| crystal | symmetry | system | expt. | theory | result |
|---|---|---|---|---|---|
| Na3AlP2 | Ibam | phosphorus-site tellurium (Te_P), 25% Te | - | r²SCAN | lattice constant a 6.902 Å; lattice constant b 13.68 Å; lattice constant c 6.209 Å; mean distance from the doped site to its 2 nearest neighbours 2.837 Å; change in volume per atom 10.26 % |
| Ga4TeSeS2 | Cm | - | - | r2SCAN+D3(BJ) | lattice constant a 16.18 Å; lattice constant b 3.756 Å; lattice constant c 6.482 Å; density 4.673 g/cm³; mean distance to the nearest neighbour 2.424 Å; β of the conventional cell 97.51 ° |
| MnFe2Ni9 | P4/mmm | nickel-site lithium (Li_Ni) (site 4 of 4), 5.56% Li | - | PBEsol | lattice constant a 3.508 Å; lattice constant c 10.43 Å; mean distance from the doped site to its 12 nearest neighbours 2.469 Å; change in volume per atom 0.139 % |
| Zr3Ti2C5 | C2/m | - | - | PBE | lattice constant a 10.21 Å; lattice constant b 4.586 Å; lattice constant c 7.213 Å; density 5.962 g/cm³; mean distance to the nearest neighbour 2.243 Å; β of the conventional cell 134.9 ° |
| NbVN2 | Pmm2 | - | - | PBE | lattice constant a 2.776 Å; lattice constant b 2.868 Å; lattice constant c 4.940 Å |
| Pt2SSe3 | Pm | platinum-site antimony (Sb_Pt) (next to 2 S and 4 Se), 12.5% Sb | - | r2SCAN+D3(BJ) | lattice constant a 5.358 Å; lattice constant b 3.691 Å; lattice constant c 6.391 Å; mean distance from the doped site to its 6 nearest neighbours 2.654 Å; change in volume per atom 3.063 % |
| NaZnAs | P4/nmm | - | a = 4.176 Å | PBEsol | lattice constant a 4.119 Å; lattice constant c 7.045 Å; density 4.538 g/cm³; mean distance to the nearest neighbour 2.724 Å; shortest distance between two atoms 2.567 Å |
| HfSnS4 | Imma | - | - | PBEsol | lattice constant a 7.212 Å; lattice constant b 7.293 Å; lattice constant c 10.41 Å; density 5.160 g/cm³; mean distance to the nearest neighbour 2.543 Å; shortest distance between two atoms 2.532 Å |
| Hf2TiNb3N6 | P3m1 | - | - | PBE | lattice constant a 3.032 Å; lattice constant c 16.42 Å |
| In3Se2S | - | 2D form | - | PBEsol | lattice constant a 3.935 Å; lattice constant b 20.42 Å; mean distance to the nearest neighbour 2.576 Å; height between the outermost atoms 5.430 Å; mean distance from In to its 4 nearest neighbours 2.638 Å |
| Al3Sb2As | I-4m2 | - | - | PBE | lattice constant a 4.290 Å; lattice constant c 18.19 Å; density 3.962 g/cm³; mean distance to the nearest neighbour 2.607 Å; mean distance from As to its 4 nearest neighbours 2.542 Å |
| TiTa2Nb2N5 | C2/m | O substituting for N (next to 2 Nb, 3 Ta and 1 Ti), 5% O | - | PBEsol | lattice constant a 9.765 Å; lattice constant b 4.317 Å; lattice constant c 6.883 Å; mean distance from the doped site to its 6 nearest neighbours 2.325 Å; change in volume per atom 0.376 % |